DFT results

NaSr3N (space group P63/mmc) by r2SCAN+rVV10 => volume per atom 36.4 Å³/atom
farringtonite magnesium phosphate by DFT-HSE06 => theoretical energy gap 7.12 eV
NaCuF4 (space group I4/mcm) by DFT-r2SCAN (remark: without LO-TO splitting) => highest-frequency Γ mode without LO–TO splitting 665 cm⁻¹
foordite (tin niobate) by r2SCAN with independent particles and HSE06's gap, at 589 nm => birefringence Δn at 589 nm for a photon energy below the direct gap 0.331, real part of the refractive index at 589 nm (provided the direct gap exceeds the photon energy) 2.62
Ba2H3Cl (space group P-3m1) by DFT-r2SCAN => theoretical energy gap 2.56 eV
Li3HS (space group Pm-3m) by r2SCAN+D4 => volume per atom 10.8 Å³/atom
Ti4CNF4 (space group P2/m) by DFT-PBEsol => volume per atom 11.8 Å³/atom
barium gallate (BaGa2O4) (space group I-4) by DFT-PBEsol => theoretical density 4.97 g/cm3
Na2PdH2 (space group I4/mmm) by DFT-r2SCAN => volume per atom 14.1 Å³/atom
AlO(OH) (space group R3m) by r2SCAN+D4 => volume per atom 7.8 Å³/atom [observed: AlO(OH) (Pnma): volume = 7.37 Å³/atom (diffraction)]
Li2BC (space group R3m) by DFT-PBEsol => ω_log 50.4 meV, λ⟨ω²⟩ 1236 meV²
Sr2ScTaO6 (space group P21/c) by G0W0 from r2SCAN => minimum direct G0W0 band gap (r2SCAN starting point) 5.82 eV, direct QP gap minus fundamental QP gap (G_0W_0 from r2SCAN) 0.03 eV